crystal  symmetry  case  functional  remark  highest zone-center phonon frequency [cm-1]  lab value
tetragonal beryllium cadmium zinc telluride (Be₂CdZn₂Te₅)  No. 119  -  PET-MAD-S 1.6 (machine-learned potential)  without LO-TO splitting  462  -
orthorhombic Ag₃TaSe₂Te₂  No. 35  -  DFT (PBEsol)  without LO-TO splitting  252  -
tetragonal strontium mercury silicide (SrHg₂Si₂)  No. 139  -  PET-OMAD-S (machine-learned potential)  without LO-TO splitting  222  -
trigonal ordered Si₀.₅Ge₀.₅  No. 156  at a pressure of 6 GPa  PET-OMAD-S (machine-learned potential)  without LO-TO splitting  431  Si0.5Ge0.5 (diamond-type random alloy, Fd-3m): highest zone-centre phonon = 490 cm⁻¹ (film, 300 K, Raman scattering)
trigonal Ga₉NAs₈  No. 157  ε_biax = +2.4% in the (10-10) plane, all other strains zero  PET-MAD-S 1.6+D3(BJ) (machine-learned potential)  without LO-TO splitting  441  -
tetragonal magnesium silver tin selenide (MgAg₂SnSe₄)  No. 111  -  DFT (PBEsol)  without LO-TO splitting  281  -
monoclinic magnesium lead tin selenide (MgPb₂SnSe₄)  No. 12  at a pressure of 3 GPa  DFT (PBEsol)  without LO-TO splitting  217  -
PdAu2Zn2  R-3m  -1.5% biaxial strain in the (0001) plane, other dimensions held  DFT (PBEsol)  without LO-TO splitting  205  -
rhombohedral Cd₄PbS₄Se  No. 160  -  PET-MAD-S 1.6 (machine-learned potential)  without LO-TO splitting  280  -
hexagonal magnesium boron nitride  -  under biaxial strain of -1.5% in the (0001) plane  PET-MAD-S 1.6 (machine-learned potential)  without LO-TO splitting  1803  -
tetragonal Si₅Sn  No. 119  -  vdW-DF3-opt2  without LO-TO splitting  471  -
monoclinic lanthanum chromium molybdenum oxide (La₂CrMoO₈)  No. 5  uniaxial strain ∥ [001]: +1%  r2SCAN meta-GGA  without LO-TO splitting  890  -